## Al5 Hf1 Rh1 (space group P4/mmm, No. 123)
r²SCAN results
shear modulus: 76.6 GPa
Young's modulus: 191 GPa
Poisson ratio: 0.25
density: 5.93 g/cm³
hydrostatic bulk modulus: 125 GPa
universal anisotropy index: 0.12

## Cu2 Si2 Sm1 (space group I4/mmm, No. 139)
r²SCAN results
shear modulus: 80.7 GPa
Young's modulus: 199 GPa
Poisson ratio: 0.23
density: 6.92 g/cm³
hydrostatic bulk modulus: 123 GPa
universal anisotropy index: 0.16

## Ag2 In1 Sc3 (space group P4/mmm, No. 123)
r²SCAN results
shear modulus: 36.6 GPa
Young's modulus: 95.9 GPa
Poisson ratio: 0.31
density: 6.20 g/cm³
hydrostatic bulk modulus: 83.5 GPa
universal anisotropy index: 1.4

## C1 Co2 Zr8 (space group C2/m, No. 12)
r²SCAN results
shear modulus: 50.1 GPa
Young's modulus: 130 GPa
Poisson ratio: 0.30
density: 6.78 g/cm³
hydrostatic bulk modulus: 108 GPa
universal anisotropy index: 0.39

## Bi4 Fe3 Mn1 O12 (space group P1, No. 1)
r2SCAN+U results
shear modulus: 45.8 GPa
Young's modulus: 120 GPa
Poisson ratio: 0.31
density: 8.27 g/cm³
hydrostatic bulk modulus: 98.7 GPa
universal anisotropy index: 2.0

## ZrF4·3H2O (space group P21/c)
r2SCAN+rVV10 results
shear modulus: 13.8 GPa
Young's modulus: 36.2 GPa
Poisson ratio: 0.31
density: 2.87 g/cm³
hydrostatic bulk modulus: 26.1 GPa
universal anisotropy index: 4.4
expt.: ZrF4(H2O)3 (P-1): density 2.792 g/cm³ (single crystal)

## Pt3 Rb2 S4 (space group Fmmm, No. 69)
r2SCAN+rVV10 results
shear modulus: 12.0 GPa
Young's modulus: 32.2 GPa
Poisson ratio: 0.34
density: 6.69 g/cm³
hydrostatic bulk modulus: 28.2 GPa
universal anisotropy index: 1.5

## eta-carbide-type Ti4Ir2O
r²SCAN results
shear modulus: 92.2 GPa
Young's modulus: 243 GPa
Poisson ratio: 0.32
density: 10 g/cm³
hydrostatic bulk modulus: 221 GPa
universal anisotropy index: 0.14
expt.: bulk modulus 251.8 GPa

## In1 Ir2 Sb1 Ta2 (space group I-42d, No. 122)
r²SCAN results
shear modulus: 79.8 GPa
Young's modulus: 211 GPa
Poisson ratio: 0.32
density: 13.7 g/cm³
hydrostatic bulk modulus: 195 GPa
universal anisotropy index: 0.03

## BiRuO4 (space group Cmcm)
r²SCAN results
shear modulus: 56.9 GPa
Young's modulus: 150 GPa
Poisson ratio: 0.32
density: 7.98 g/cm³
hydrostatic bulk modulus: 127 GPa
universal anisotropy index: 2.8

## Nb3Rh2Pd (space group P4/mmm)
r²SCAN results
shear modulus: 79.4 GPa
Young's modulus: 213 GPa
Poisson ratio: 0.34
density: 10.4 g/cm³
hydrostatic bulk modulus: 224 GPa
universal anisotropy index: 2.4

## In4Te3Se (space group P2/c)
r2SCAN+rVV10 results
shear modulus: 16.3 GPa
Young's modulus: 44.2 GPa
Poisson ratio: 0.36
density: 6.73 g/cm³
hydrostatic bulk modulus: 51.9 GPa
universal anisotropy index: 0.27

## Ni5 Sn1 Zn2 (space group I4/mmm, No. 139)
r²SCAN results
shear modulus: 71.4 GPa
Young's modulus: 189 GPa
Poisson ratio: 0.32
density: 9.35 g/cm³
hydrostatic bulk modulus: 178 GPa
universal anisotropy index: 1.3

## Au3 Ca1 Mg2 (space group P4/mmm, No. 123)
r²SCAN results
shear modulus: 31.5 GPa
Young's modulus: 83.2 GPa
Poisson ratio: 0.32
density: 9.67 g/cm³
hydrostatic bulk modulus: 76.0 GPa
universal anisotropy index: 0.65

## Gd2 O12 W3 (space group C2/c, No. 15)
r²SCAN results
shear modulus: 37.2 GPa
Young's modulus: 95.9 GPa
Poisson ratio: 0.29
density: 7.44 g/cm³
hydrostatic bulk modulus: 75.4 GPa
universal anisotropy index: 0.51
expt.: density 7.47 g/cm³

## Mn2 Ni9 Ta1 (space group P4/mmm, No. 123)
r²SCAN results
shear modulus: 102 GPa
Young's modulus: 263 GPa
Poisson ratio: 0.28
density: 9.85 g/cm³
hydrostatic bulk modulus: 202 GPa
universal anisotropy index: 0.78

## C4 Pd1 Ti6 (space group Cmcm, No. 63)
r²SCAN results
shear modulus: 123 GPa
Young's modulus: 308 GPa
Poisson ratio: 0.25
density: 5.57 g/cm³
hydrostatic bulk modulus: 206 GPa
universal anisotropy index: 0.10

## Mg3NiIn3Ge2 (space group P-62m)
r²SCAN results
shear modulus: 29.5 GPa
Young's modulus: 77.2 GPa
Poisson ratio: 0.31
density: 5.81 g/cm³
hydrostatic bulk modulus: 66.9 GPa
universal anisotropy index: 0.07

## Y3Mg3PdCuGa (space group P-6)
r²SCAN results
shear modulus: 25.2 GPa
Young's modulus: 67.2 GPa
Poisson ratio: 0.33
density: 4.88 g/cm³
hydrostatic bulk modulus: 66.3 GPa
universal anisotropy index: 1.9

## C8H12O8Si (space group P-42_1c, No. 114)
r2SCAN+rVV10 results
shear modulus: 5.8 GPa
Young's modulus: 15.1 GPa
Poisson ratio: 0.30
density: 1.60 g/cm³
hydrostatic bulk modulus: 12.3 GPa
universal anisotropy index: 2.9

## Ru1 Ti5 (space group P4/mmm, No. 123)
r²SCAN results
shear modulus: 61.2 GPa
Young's modulus: 159 GPa
Poisson ratio: 0.30
density: 5.75 g/cm³
hydrostatic bulk modulus: 130 GPa
universal anisotropy index: 0.51

## La1 O9 V3 (space group P2_1/m, No. 11)
r²SCAN results
shear modulus: 21.4 GPa
Young's modulus: 58.6 GPa
Poisson ratio: 0.37
density: 4.19 g/cm³
hydrostatic bulk modulus: 61.4 GPa
universal anisotropy index: 9.8

## Au1 Sn2 (space group R-3m, No. 166)
r²SCAN results
shear modulus: 13.3 GPa
Young's modulus: 37.7 GPa
Poisson ratio: 0.41
density: 9.57 g/cm³
hydrostatic bulk modulus: 70.4 GPa
universal anisotropy index: 1.1
expt.: Au1 Sn2 (Pbca): Young's modulus 103 GPa (nanoindentation); Au1 Sn2 (ε, orthorhombic, Pbca): density 10.07 g/cm³

## Ge2 Ni1 Y1 Zn1 (space group I-4m2, No. 119)
r²SCAN results
shear modulus: 57.5 GPa
Young's modulus: 147 GPa
Poisson ratio: 0.28
density: 7.10 g/cm³
hydrostatic bulk modulus: 111 GPa
universal anisotropy index: 0.04

## Al5 Cu5 Y2 (space group Pmmm, No. 47)
r²SCAN results
shear modulus: 76.7 GPa
Young's modulus: 187 GPa
Poisson ratio: 0.22
density: 5.44 g/cm³
hydrostatic bulk modulus: 111 GPa
universal anisotropy index: 0.07

## Al1 Ca1 Sr1 Zn1 (space group Amm2, No. 38)
r²SCAN results
shear modulus: 18.7 GPa
Young's modulus: 46.9 GPa
Poisson ratio: 0.26
density: 3.04 g/cm³
hydrostatic bulk modulus: 32.0 GPa
universal anisotropy index: 1.1

## La2 S3 Y1 (space group P-3m1, No. 164)
r²SCAN results
shear modulus: 43.1 GPa
Young's modulus: 111 GPa
Poisson ratio: 0.29
density: 5.34 g/cm³
hydrostatic bulk modulus: 88.2 GPa
universal anisotropy index: 2.6

## B2 Gd1 O6 Rb3 (space group P-3m1, No. 164)
r²SCAN results
shear modulus: 18.8 GPa
Young's modulus: 50.0 GPa
Poisson ratio: 0.33
density: 4.49 g/cm³
hydrostatic bulk modulus: 41.3 GPa
universal anisotropy index: 22

## Cs2LiCr3F12 (space group R-3m)
r2SCAN+U results
shear modulus: 28.3 GPa
Young's modulus: 71.5 GPa
Poisson ratio: 0.26
density: 4.05 g/cm³
hydrostatic bulk modulus: 49.1 GPa
universal anisotropy index: 0.82

## Y2Rh3GaSi4 (space group P-4m2)
r²SCAN results
shear modulus: 43.6 GPa
Young's modulus: 119 GPa
Poisson ratio: 0.37
density: 6.65 g/cm³
hydrostatic bulk modulus: 148 GPa
universal anisotropy index: 0.50

## As2 Se1 Te1 Y4 (space group P2/m, No. 10)
r2SCAN+rVV10 results
shear modulus: 49.8 GPa
Young's modulus: 123 GPa
Poisson ratio: 0.24
density: 5.81 g/cm³
hydrostatic bulk modulus: 78.3 GPa
universal anisotropy index: 0.97

## Ir1 Si2 Y2 (space group C2/m, No. 12)
r²SCAN results
shear modulus: 77.7 GPa
Young's modulus: 191 GPa
Poisson ratio: 0.23
density: 7.23 g/cm³
hydrostatic bulk modulus: 115 GPa
universal anisotropy index: 0.18